formula; symmetry; system; measured; functional; result
CaCl2-type PtO2; -; -; -; r²SCAN; net moment 0.00 μB/atom
Al2Ba3Ge3(100) slab; Pnma; -; -; r²SCAN; surface energy 0.43 J/m2
Lu2ZrO5; P-1; -; -; the study of doping limits (r2SCAN, against HSE06's band edges); "p-type doping limit above the valence-band top 1.97 eV; n-type doping limit below the conduction-band bottom 0.80 eV; lower doping limit 0.80 eV"
YVO4; I41/amd; -; bulk modulus = 138 GPa; r²SCAN; bulk modulus 139 GPa
ilmenite-type ZnTiO3; R-3; (0001) surface; -; band alignment (HSE06, as a correction to r2SCAN+rVV10); "margin for making hydrogen at pH 7 by HSE06 1.48 eV; margin for making oxygen at pH 7 by HSE06 2.07 eV; limiting margin for splitting neutral water by HSE06 at the most stable face 1.48 eV"
CdCu18Sr17P18; P-3m1; -; -; HSE; calculated band gap 0.30 eV
Ti2HfO6; C2/m; -; -; r²SCAN; volume 11.4 Å³/atom
pre-perovskite PbTiO3; I4/m; -; PbTiO3 (tetragonal perovskite, P4mm): bulk modulus = 82.4 GPa (298 K, Birch-Murnaghan fit with K0' fixed at 4, high-pressure X-ray diffraction); r2SCAN+U; bulk modulus 67 GPa
AlScMgO4; P2/m; -; -; r2SCAN+rVV10; "density 3.57 g/cm³; energy above competing phases 39 meV/atom; cohesive energy 6.47 eV/atom"
V4Ni2O9; Cc; -; -; r²SCAN; bulk modulus 219 GPa
Bi5Ca8As; I-4; -; -; r2SCAN+rVV10; "density 5.62 g/cm³; energy above competing phases 19 meV/atom; cohesive energy 3.47 eV/atom; states at Fermi level 0.62 per eV per atom"
ZrGa2O5; Cmcm; -; -; r²SCAN; bulk modulus 161 GPa
GaZn3Zr2(111) slab; Fmmm; -; -; r²SCAN; adsorption energy of whole CH4 in r2SCAN -0.23 eV
fcc Sr; -; no spin; Sr (Fm-3m): volume = 56.32 Å³/atom (diffraction); r2SCAN+rVV10; volume 55.7 Å³/atom
SnCsTeSe2(101) slab; P-1; -; -; r2SCAN+rVV10; surface energy 0.23 J/m2
In3AsP2; Cc; -; -; r2SCAN+rVV10; calculated least direct gap 0.74 eV